DFT results

When YOCl (P4/nmm) is measured, the formation enthalpy is -1005 kJ/mol (powder, 298 K, solution calorimetry in 4 N HCl). We ran r²SCAN+rVV10 on rhombohedral yttrium oxychloride and found that its formation energy per atom is -3.50 eV atom⁻¹.
We ran optB86b-vdW on TlAgS (No. 62) and found that its atomic volume is 23.6 Å^3/atom.
When CaNi2P2 (No. 139) is calculated with r²SCAN+rVV10, the calculated density is 5.22 g/cm³, the atomization energy per atom is 4.77 eV atom⁻¹ and the electronic DOS g(EF) is 0.40 per eV per atom.
When ThTi2N4 (No. 33) is calculated with r²SCAN, the computed smallest direct band-gap energy Eg,dir is 2.20 eV.
When NaVMo2O8 (No. 3) is calculated with r²SCAN+U, the atomic volume is 11.4 Å^3/atom.
When CdMnWBr7 (No. 20) is calculated with r²SCAN+U+rVV10, the maximum atomic magnetic moment μ_max is 4.53 μ_B and the μ_0M_s is 0.00 T.
We ran r²SCAN on Ti2Bi (I4/mmm) and found that its B0 is 75 GPa.
We ran r²SCAN on YAcNb2O8 (I-4) and found that its net magnetic moment μ is 0.00 μB per atom.
When Ta2BSe2 (No. 164) is calculated with PBEsol, the resistivity ρ at 300 K is 55.8 μΩ cm.
We ran r²SCAN on Ag5Pb2O6 (No. 1) and found that its calculated density is 8.99 g/cm³ and its atomization energy per atom is 3.31 eV atom⁻¹.
We ran r²SCAN on Nb5BC4 (Cmcm) and found that its net magnetic moment μ is 0.00 μB per atom.
When Rb2Te2 (Immm) is calculated with HSE06, the computed electronic band gap is 0.84 eV.